Computed values

## Ge2TeSe (space group R3m)
r2SCAN+rVV10 results
bulk modulus B: 39 GPa
measured: Ge2TeSe (alloy, R3m): bulk modulus 43 GPa (synchrotron powder XRD in a diamond anvil cell)

## Ca11Al14O32 (space group C2)
r²SCAN results
shear elastic modulus: 51 GPa
Young's modulus E: 130 GPa

## Ba15SrThSn15O48 (space group P1)
B3LYP results
crystal density: 6.94 g cm⁻³

## ZnPSe2S (space group C2/m)
HSE results
calculated energy gap: 2.50 eV

## FeSbO4(110) surface (space group P2/c)
r²SCAN results
E_surf: 0.95 J/m^2

## CsLa2PS2(0001) surface (space group P63/mmc)
band alignment in G0W0 (on r2SCAN's bands) results
ionization energy (G0W0): 2.09 eV
E_vac − E_CBM (G0W0, most stable face): 0.15 eV

## LiRuGaSn (space group F-43m)
r2SCAN+rVV10 results
total magnetic moment per atom: 0.00 Bohr magnetons per atom

## Be9C3N2 (space group Pnnm), neutral missing N atom, nitrogen chemical potential at its upper limit
r²SCAN results
formation energy E_f: 5.49 eV

## M-type LuTaO4 (space group C2/c)
r²SCAN results
volume: 11.8 Å3/atom
measured: LuTaO4 (P2/c): volume 11.92 Å³/atom (diffraction)

## Bi4AuMo2ReO16 (space group P1)
r²SCAN results
crystal density: 7.75 g cm⁻³
formation energy with respect to competing phases: 32 meV atom⁻¹
cohesive energy: 4.80 eV atom⁻¹

## Sc4Te5 (space group I4/m), face: (0 0 1)
r²SCAN results
contribution of {001} to the surface area of the equilibrium crystal shape (ECS): 39 %

## Zn3SbTe2 (space group Imm2)
r2SCAN+rVV10 results
total magnetic moment per atom: 0.00 Bohr magnetons per atom

## LiCuAl2Se4 (space group I-4)
r2SCAN+rVV10 results
shear elastic modulus: 25 GPa
Young's modulus E: 66 GPa

## LiCuAlBS4 (space group Pc)
r²SCAN results
ε_elec from r2SCAN: 5.55

## LiRuZnSb(110) surface (space group F-43m)
r²SCAN results
remark: on (110), next to Ru
DFT-r2SCAN energy of side-by-side H2 dissociation products: -0.71 eV

## Na4Li3Ag2Mg3Te8 (space group P1), (1-11) surface
r²SCAN results
E_surf: 0.30 J/m^2